Simulation summary

## K3MoO3F3 (#146), Cl dopant on an O site, sublattice concentration 1/12
HSE06 hybrid DFT results
remark: doubtful: two programs disagree under PBEsol
largest local magnetic moment (spin contribution): 0.494 μB

## filled skutterudite EuFe4Sb12, Mn dopant on a Fe site, sublattice concentration 1/8
r2SCAN meta-GGA results
remark: not the ground state; doubtful
largest local magnetic moment (spin contribution): 6.978 μB

## double perovskite Ba2LuIrO6
HSE06 hybrid DFT results
largest local magnetic moment (spin contribution): 1.236 μB

## Ca3MnNiO6 (R-3c)
r2SCAN+rVV10 results
remark: not the ground state
largest local magnetic moment (spin contribution): 2.571 μB
measured: ordered moment 2.2 μB (for Mn, neutron powder diffraction)

## CuMoO4 (#63), (110) face, 9.6 Å thick layer
rev-vdW-DF2 results
remark: doubtful: differences from other cells or methods may come from unequal k-meshes, smearings or other settings
largest local magnetic moment (spin contribution): 0.674 μB

## CeRhIn5 (#123), Au dopant on a Rh site, sublattice concentration 1/4
DFT (PBEsol) results
largest local magnetic moment (spin contribution): 0.549 μB

## CrTiHfN3 (#156), (11-20) face, 7.7 Å thick layer
HSE06 hybrid DFT results
remark: not the ground state
largest local magnetic moment (spin contribution): 2.891 μB

## CsCrTe2 (R-3m), (11-20) surface, 8.3 Å film
DFT (PBEsol) results
largest local magnetic moment (spin contribution): 3.216 μB

## Ba3CaSe4 (#65), As dopant on a Se site (next to 5 Ba and 1 Ca), sublattice concentration 1/16
r2SCAN meta-GGA results
remark: doubtful: two programs disagree under PBEsol
largest local magnetic moment (spin contribution): 0.617 μB

## Sr2LaNbN4 (#31), neutral Nb vacancy, 32-atom host supercell
HSE06 hybrid DFT results
remark: doubtful: differences from other cells or methods may come from unequal k-meshes, smearings or other settings
largest local magnetic moment (spin contribution): 1.576 μB

## RbAuI4O12 (#5), neutral I vacancy (site 2 of 2), 36-atom host supercell
r2SCAN meta-GGA results
remark: doubtful: the result may have an error that comes from the set-up or the analysis
largest local magnetic moment (spin contribution): 0.322 μB

## V4O2H7F (#1)
HISS results
largest local magnetic moment (spin contribution): 1.540 μB

## Y2V2O7 (#12), (110) face, 16.0 Å thick layer
HISS results
largest local magnetic moment (spin contribution): 1.468 μB

## SrCa2CuF8 (#2)
r2SCAN+D3(BJ)-ATM results
largest local magnetic moment (spin contribution): 0.776 μB

## K3TiCl6 (#148)
r2SCAN+D3(BJ)-ATM results
largest local magnetic moment (spin contribution): 0.877 μB

## CmCl3 (#176), (0001) face, 4.1 Å thick layer
HISS results
largest local magnetic moment (spin contribution): 6.730 μB